When PbSnO3 (Fd-3m) at ambient pressure is measured, the band gap is 2.8 eV (powder, UV-vis diffuse reflectance). GW (G0W0 from PBE) gives cubic perovskite PbSnO3 (space group No. 221) (at 2.5 GPa) a calculated E_gap of 2.85 eV.
PBE predicts that Li4Cu2GeSb (space group No. 115) (+2.4% biaxial strain in the (100) plane) has a calculated E_gap of 0.00 eV.
Measurements on SiC (P63mc) find a band gap of 3.26 eV (4H, indirect). HSE06@PBE predicts that 4H-SiC (started as P63mc) has a calculated E_gap of 3.19 eV.
Experiment gives Mg0.5Zn0.5O (alloy) a band gap of 4.5 eV (film). HSE06@PBE gives MgZnO2 (space group No. 115) (+1.8% shear strain between [100] and [001]) a calculated E_gap of 3.85 eV.
HSE06@PBE gives SnSi7C8 (space group No. 6) a calculated E_gap of 2.46 eV.
HSE06 gives InAlO3 (space group No. 161) (+4.5% biaxial strain in the (11-20) plane) a calculated E_gap of 3.75 eV.
LDA predicts that CsBaInP2 (space group No. 115) has a calculated E_gap of 0.00 eV.
HSE06@PBE gives Na2Li2OI2 (space group No. 139) a calculated E_gap of 4.66 eV.
PBEsol predicts that Cd2Zn2S3Se (space group No. 156) has a calculated E_gap of 1.08 eV.
PBEsol gives Mg2HgSeTe2 (space group No. 119) a calculated E_gap of 0.74 eV.
PBE gives ZrW4Ti3Si8 (space group No. 6) (-1.5% uniaxial strain along [100]) a calculated E_gap of 0.00 eV.
optB88-vdW predicts that InTaAs2Cl2 (space group Pm) (+0.8% biaxial strain in the (001) plane) has a calculated E_gap of 0.00 eV.
When In0.25Ga0.75N (alloy, wurtzite, P63mc) is measured, the band gap is 2.71 eV (film, spectroscopic ellipsometry). mBJ predicts that InGa3N4 (space group P3m1) has a calculated E_gap of 1.80 eV.
Measurements on ZrSe2 (P-3m1) find a band gap of 1.18 eV. PBEsol gives ZrSe2 (space group No. 14) a calculated E_gap of 0.16 eV.
PBE gives BaCo2Bi2O (space group P4/mmm) (-1.5% biaxial strain in the (001) plane) a calculated E_gap of 0.00 eV.
GW (G0W0 from PBE) gives GaAlN2 (space group No. 156) a calculated E_gap of 4.08 eV.